manganese monoxide (R-3m, no. 166), (0001)-plane biaxial strain: -1.2%; DFT-PBEsol; volume 10.3 Å³ per atom [experiment: unstrained MnO (Fm-3m): volume = 10.98 Å³/atom (diffraction)]
cubic antiperovskite Ca3GeO (Pm-3m, no. 221), P = 1 GPa; DFT-r2SCAN; median energy of the optical transitions 2.334 eV